Formula & Symmetry & Case & measured & Functional & Remark & Highest-frequency Γ mode without LO–TO splitting [cm^-1] \\
\hline
tetragonal CdAg2SiO4 & I-42m, No. 121 & lattice parameters set to Ag2ZnSiO4 values & - & GGA-PBEsol & without LO-TO splitting & 954 \\
monoclinic SiO2 & C2, No. 5 & uniaxial [100] strain of -0.75% & unstrained SiO2 (rutile (stishovite), P42/mnm): highest zone-centre phonon = 967 cm⁻¹ (Raman scattering) & r²SCAN & without LO-TO splitting & 1209 \\
rhombohedral ZnCd3SeTe3 & R3m, No. 160 & - & - & Stillinger-Weber (force field) & without LO-TO splitting & 287 \\
trigonal FeNaO6I & P312, No. 149 & - & - & LDA+U & doubtful: it relaxed to a cell whose proportions differ from the given one's by over 8%; without LO-TO splitting & 656 \\
cubic MoMgSrRaO6 & F-43m, No. 216 & - & - & HSE06 & without LO-TO splitting & 812 \\
tetragonal Co-Ni-In compound CoNi2In3 & P4/mmm, No. 123 & - & - & GGA-PBEsol & without LO-TO splitting & 197 \\
KO4Cl & I-42m & - & - & GGA-PBEsol & without LO-TO splitting & 1083 \\
monoclinic TeSe2 & C2, No. 5 & uniaxial [010] strain of +1.6% & - & rVV10 & doubtful: it relaxed to a cell whose proportions differ from the given one's by over 8%; without LO-TO splitting & 168 \\
tetragonal Sr3Sc2O6 (strontium scandium oxide) & I4/mmm, No. 139 & - & - & r²SCAN & without LO-TO splitting & 682 \\
SbS & P-3m1 & - & - & PET-OMat-S+D3(BJ) (machine-learned potential) & without LO-TO splitting & 263 \\
Na2SrPbCl6 & R3 & on the lattice of Na2SrPbBr6 & - & r²SCAN & without LO-TO splitting & 199 \\
rhombohedral HfSnPtSe6 (hafnium tin platinum selenide) & R3, No. 146 & +1.2% (0001) biaxial strain & - & r²SCAN+D3(BJ) & without LO-TO splitting & 225 \\
hexagonal NaBeP (sodium beryllium phosphide) & P63/mmc, No. 194 & - & - & GGA-PBEsol & without LO-TO splitting & 656 \\
rhombohedral Si3Ge3N8 & R-3m, No. 166 & - & - & PET-MAD-S 1.6 (machine-learned potential) & without LO-TO splitting & 913 \\
monoclinic Sr4BaN2Te2 & C2/m, No. 12 & - & - & PBEsol+D3 & doubtful: it relaxed to a cell whose proportions differ from the given one's by over 8%; without LO-TO splitting & 462 \\
cubic Na-Sr-Zn-Bi compound NaSrZnBi & F-43m, No. 216 & - & - & vdW-DF2 & without LO-TO splitting & 111 \\
tetragonal Zn2Ba2AsSbF2 & P4mm, No. 99 & uniaxial [100] strain of -1.5% & - & r²SCAN & without LO-TO splitting & 264 \\
monoclinic Mo2TiTe6 (molybdenum titanium telluride) & C2/m, No. 12 & lattice parameters set to Zr2TiTe6 values & - & rVV10 & without LO-TO splitting & 243 \\
monoclinic GeCl4 & C2/c, No. 15 & under 3 GPa & - & rev-vdW-DF2 & without LO-TO splitting & 438 \\
β-Sn & I41/amd & +2% biaxial strain in the (110) plane & unstrained Sn (beta-Sn, body-centred tetragonal, I41/amd): highest zone-centre phonon = 125.1 cm⁻¹ (300 K, Raman scattering) & LDA & without LO-TO splitting & 132 \\
tetragonal CsSnCl3 (cesium tin chloride) & I4/mcm, No. 140 & - & - & r²SCAN & without LO-TO splitting & 239 \\
hexagonal W-Pd compound WPd3 & P63/mmc, No. 194 & lattice parameters set to WRh3 values & - & r²SCAN & without LO-TO splitting & 250 \\
rhombohedral Al2PSb & R3m, No. 160 & - & - & vdW-DF2 & without LO-TO splitting & 403 \\
trigonal Ca2In2S5 (calcium indium sulfide) & P-3m1, No. 164 & +0.8% (0001) biaxial strain & - & r²SCAN+D3(BJ) & without LO-TO splitting & 419 \\